DFT results

When monoclinic Ba3P2F4 [P2/c] is calculated with HSE, the calculated bandgap energy is 1.24 eV.

We ran r²SCAN+rVV10 on orthorhombic SrY2ZnO5 [Pna2_1] and found that its average volume per atom is 13.3 Å³/atom.

When orthorhombic BiCo2GaO5 [Pca2_1] is calculated with r²SCAN+U+rVV10, the maximum local moment m_max is 2.46 Bohr magnetons, the saturation magnetisation μ_0M_s is 0.00 T and the E(lowest non-FM order) − E(FM) is -54 meV per magnetic atom.

When hexagonal CuZr2N3 [P6_3/mmc] is calculated with HSE, the calculated minimum vertical gap between the valence and conduction bands is 2.68 eV.

When monoclinic RuTcO4 [P2_1] is calculated with r²SCAN, the average volume per atom is 10.5 Å³/atom.

When orthorhombic Ac2NI3 [Pbcn] is calculated with vdW-DF-cx, the total magnetic moment per atom is 0.00 Bohr magnetons per atom.

When boron trioxide-I is calculated with diffusion Monte Carlo on cohesion (with LDA's fixed nodes, against r²SCAN), the diffusion Monte Carlo correction to the cohesive energy is 0.01 eV/atom.

We ran r²SCAN+rVV10 on In3Ga2Sb5 [C2] and found that its E_f is -0.20 eV/atom.

We ran r²SCAN on the (130) surface of ZrFe4Si2 [Pnnm] and found that its vacuum work function is 4.37 eV.

We ran vdW-DF-cx on rhombohedral germanium monotelluride (GeTe) [R3m] and found that its average volume per atom is 28.6 Å³/atom. As measured, GeTe (Fm-3m) has a volume of 27.27 Å³/atom (diffraction).

We ran r²SCAN on tetragonal Be6SiC4 [P-4m2] and found that its G-modulus is 233 GPa and its Young's modulus (Y) is 510 GPa.

When Cu3Os4O12 [Im-3] is calculated with r²SCAN, the E_f is -0.97 eV/atom.

When tetragonal BaMnAs [P4/nmm] is calculated with r²SCAN, the average volume per atom is 30.1 Å³/atom.

When orthorhombic Ru3P4 [Pnma] is calculated with r²SCAN+rVV10, the total magnetic moment per atom is 0.00 Bohr magnetons per atom.

We ran r²SCAN+rVV10 on InAlNbTe5 [P-1] (remark: the magnetic order is undecided) and found that its total magnetic moment per atom is 0.12 Bohr magnetons per atom.

We ran r²SCAN on cubic NbMnFeAl (110) [F-43m] and found that its vacuum work function is 4.48 eV.

When monoclinic NbMoAs2 (10-1) [P2_1/m] is calculated with r²SCAN, the vacuum work function is 4.53 eV.

When orthorhombic Cu3GaO6 [Ibca] is calculated with r²SCAN+U, the volumetric mass density is 5.97 g/cc.

We ran r²SCAN on Th2PaGa2P2 [R-3m] and found that its bulk modulus is 108 GPa.

We ran r²SCAN on monoclinic strontium dicarbide (SrC2) [P2] and found that its G-modulus is 23 GPa and its Young's modulus (Y) is 63 GPa.

When orthorhombic LaSbTe3 [Pnma] is calculated with r²SCAN+rVV10, the average volume per atom is 31.9 Å³/atom.

We ran diffusion Monte Carlo on cohesion (with LDA's fixed nodes) on orthorhombic cesium strontium iodide (CsSrI3) [Cmcm] and found that its E_coh (DMC) is 3.32 eV/atom.

When hexagonal Ti8Si [P6/mmm] is calculated with r²SCAN, the maximum local moment m_max is 0.46 Bohr magnetons, the saturation magnetisation μ_0M_s is 0.00 T, the modulus of the electron spin polarization P(E_F) is 0.00 % and the E(lowest non-FM order) − E(FM) is -11 meV per magnetic atom.

When orthorhombic Ti3CoC4 [Cmmm] is calculated with r²SCAN, the average volume per atom is 9.6 Å³/atom.

When trigonal Li2CoN [P-3m1] (j: 0.45, double counting: fixed, bands: r2scan, kelvin: 600) is calculated with r²SCAN+DMFT at 600 K with J = 0.45 eV and a fixed double counting, the relative DMFT spectral weight of the magnetic ions at the poorer gap edge (taken as 0 for no gap or a gap set by a wide band) is 0.00 %.

When monoclinic RhNbO4 [P2_1] is calculated with r²SCAN, the volumetric mass density is 6.41 g/cc, the energy above the lowest-energy combination of other phases is 22 meV per atom and the cohesive energy is 5.91 eV/atom.

We ran r²SCAN on orthorhombic MgMo2B2 [Cmmm] and found that its bulk modulus is 178 GPa.

We ran r²SCAN on double perovskite LiBa2ReO6 [Fm-3m] and found that its E_f is -2.59 eV/atom.

When YBiIn2O6 [P21/m] is calculated with r²SCAN+rVV10, the calculated minimum vertical gap between the valence and conduction bands is 3.32 eV.

When Ni12AlO26 [R-3] is calculated with r²SCAN, the maximum local moment m_max is 0.04 Bohr magnetons, the saturation magnetisation μ_0M_s is 0.03 T and the modulus of the electron spin polarization P(E_F) is 53 %.

When PtIr2O6 [R-3m] is calculated with r²SCAN, the average volume per atom is 12.2 Å³/atom.

We ran GGA-PBEsol on hexagonal RhTi4N3 [P6_3/mmc] and found that its average volume per atom is 10.7 Å³/atom.